DFT results

Crystal; Symmetry; Case; Functional; Volume per atom [Å³ per atom]; measured
ordered W0.5Mo0.5; Cmm2; -; DFT (LDA); 15; -
titanium oxydifluoride; P4/mmm; 6 GPa; DFT (LDA); 13; -
TiTaO4; Cmmm; -; SevenNet-l3i5 (machine-learned potential); 11; -
VNbC2; P-6m2; -; revPBE; 10; -
FeIrNi2; Pmm2; -; DFT-PBE; 12; -
copper; -; -; LAK; 12; volume 11.79 Å³/atom (293 K, diffraction)
WZ indium(III) phosphide; -; +0.8% axial strain in the [1-100] direction; Vashishta (force field); 26; unstrained InP (F-43m): volume 25.03 Å³/atom (diffraction)
Ga2NbSbO8; Cm; -; DFT-PBEsol; 12; -
ZrTi2Si2Ge; Cmmm; -; DFT-PBE; 16; -
CaIn2; P63/mmc; -2.4% biaxial strain in the (0001) plane; DFT-PBEsol; 25; -
NbMo2N3; P6_3/mmc; -; DFT-r2SCAN; 10; -
Ge3Si11; R3m; -1% uniaxial strain along [0001]; GFN1-xTB (tight binding); 22; -
CrFeAlSb; P2_1; -; PET-OMat-S (machine-learned potential); 15; -
InSbSe2Te; R3m; -; PBE+D3(BJ); 27; -
Pb2Sn2SeSTe2; Pm; biaxially strained by +0.5% in the (001) plane; PET-OMAD-S (machine-learned potential); 29; -
AlN; P63/mmc; started as NiAs type; PET-OMat-S (machine-learned potential); 9; AlN (P63mc): volume 10.43 Å³/atom (diffraction)
SrCaTi2O6; Imm2; -; rigid-ion Morse (force field); 12; -
CoNiGeSi; P2_1/m; biaxially strained by -1.5% in the (001) plane; SevenNet-0 (machine-learned potential); 13; -
Ti2Sn3S10; C2/m; -; rev-vdW-DF2; 22; -
Ga2HfZrP4F2; Imm2; at 2 GPa; DFT-r2SCAN; 19; -
Ni3In2Bi2; C2/m; -2.4% biaxial strain in the (010) plane; DFT-PBEsol; 19; -
LiAg2; P2/m; +1% axial strain in the [010] direction; SevenNet-l3i5 (machine-learned potential); 17; -
Rb2PtC2; P-3m1; -; CHGNet 0.3.0+D3(BJ) (machine-learned potential); 25; volume 26.08 Å³/atom (diffraction)
InGaAlAs3; Cm; -; DFT-PBEsol; 24; -